According to DFT-PBE, the (111) surface of Co1 Cu2 (Fm-3m) (9.6 Å thick layer) (remark: doubtful: the cells may differ in a second way, such as a distortion that only some of them made, so their differences needn't come from the stated change) has a net magnetization of 0.61 Bohr magnetons per atom.
According to DFT (LDA), a 2D sheet of alpha-TiCl3 (2 monolayers) has a net magnetization of 0.25 Bohr magnetons per atom.
According to DFT-PBEsol, a thin (001)-oriented layer of Ce1 Te1 (roughly 12 Å in thickness, outermost Te sites occupied by P) has a net magnetization of 0.50 Bohr magnetons per atom.
At the PBE+U level, thortveitite-type Mn2P2O7 shows a net magnetization of 0.91 Bohr magnetons per atom.
At the DFT-PBEsol level, Hf1 O8 Ta2 Ti1 (I4/mmm) (remark: doubtful) shows a net magnetization of 0.06 Bohr magnetons per atom.
At the DFT (LDA) level, a 2D sheet of Cl3 Cr1 (C2/m) (2 monolayers) shows a net magnetization of 0.75 Bohr magnetons per atom.
According to HSEsol, a sheet of CrNbSe3S has a net magnetization of 0.48 Bohr magnetons per atom.
According to DFT (LDA), a (001) film of CoPt (about 9 Å thick ({311} on the underlying cubic axes)) has a net magnetization of 1.13 Bohr magnetons per atom.
At the AM05 level, the (110) surface of L10 FePd (7.7 Å thick layer) shows a net magnetization of 1.72 Bohr magnetons per atom.
At the DFT (r2SCAN) level, Ba1 Fe2 O8 P2 (P-1) shows a net magnetization of 0.62 Bohr magnetons per atom.
At the PBE+D3(BJ) level, Ca2FeO3Cl (P4/nmm) shows a net magnetization of 0.60 Bohr magnetons per atom.
According to DFT (r2SCAN), Mn9AgIr2N3 (P-3m1) has a net magnetization of 2.14 Bohr magnetons per atom.
According to DFT (r2SCAN), trigonal FeGa2S4 has a net magnetization of 0.57 Bohr magnetons per atom.
At the DFT (LDA) level, Co1 Fe2 Ni1 (Pmmm) shows a net magnetization of 1.48 Bohr magnetons per atom.
According to DFT (r2SCAN), the (100) surface of R-MnO2 (13.6 Å thick layer) (remark: not the ground state) has a net magnetization of 1.00 Bohr magnetons per atom.
At the DFT (LDA) level, the (111) surface of L12-ordered Fe3Pt (8.6 Å thick layer) shows a net magnetization of 2.13 Bohr magnetons per atom.
According to DFT-PBE, a thin (100)-oriented layer of Co2 Fe1 Ni2 (~11 Å thick, indexed on the ordered crystal's axes, outermost Co replaced by Pt) has a net magnetization of 1.28 Bohr magnetons per atom.
According to DFT-PBE, Cl4 Na2 Ni1 (Pbam) has a net magnetization of 0.29 Bohr magnetons per atom.
According to WC, bcc Fe (Im-3m) has a net magnetization of 2.21 Bohr magnetons per atom. Experiment gives Fe (Im-3m) a saturation moment per atom of 2.22 μB (magnetization).
According to DFT-PBE, Ni4 Pt1 (C2/m) has a net magnetization of 0.59 Bohr magnetons per atom.
According to DFT-PBE, the (001) surface of Fe1 Mo1 Si2 (P21) (4.7 Å thick layer) has a net magnetization of 0.64 Bohr magnetons per atom.
According to DFT (r2SCAN), the (110) surface of MnFe2Co (P4mm) (7.9 Å film) has a net magnetization of 2.60 Bohr magnetons per atom.
At the DFT-PBEsol level, the (10-10) surface of hcp Co (P63/mmc) (10.6 Å film) shows a net magnetization of 1.65 Bohr magnetons per atom.
At the DFT-PBEsol level, the (110) surface of Heusler Co2MnSi (Fm-3m) (3.9 Å thick layer) shows a net magnetization of 1.12 Bohr magnetons per atom.
According to PW91, the (100) surface of La2NiS4 (I4/mmm) (4.7 Å film) has a net magnetization of 0.14 Bohr magnetons per atom.
At the DFT (LDA) level, the (110) surface of Mn2CoNi (P4/mmm) (6.1 Å film) shows a net magnetization of 2.14 Bohr magnetons per atom.
According to DFT (LDA), TiNiAl2 (I4/mmm) has a net magnetization of 0.00 Bohr magnetons per atom.
At the DFT-PBEsol level, Ca2 Mn2 O8 Ti1 (C2/m) shows a net magnetization of 0.46 Bohr magnetons per atom.
According to DFT-PBE, the (11-20) surface of Mn1 O1 Te1 Zn1 (P3m1) (7.8 Å thick layer) has a net magnetization of 1.25 Bohr magnetons per atom.
At the DFT-PBEsol level, Hf2 N4 V1 Zr1 (Cmmm) shows a net magnetization of 0.12 Bohr magnetons per atom.
According to DFT (r2SCAN), the (110) surface of L21 MnRh2Ge (4.3 Å thick layer) has a net magnetization of 1.19 Bohr magnetons per atom.
At the DFT (r2SCAN) level, Co1 Cu2 Ni1 (Pmmm) shows a net magnetization of 0.61 Bohr magnetons per atom.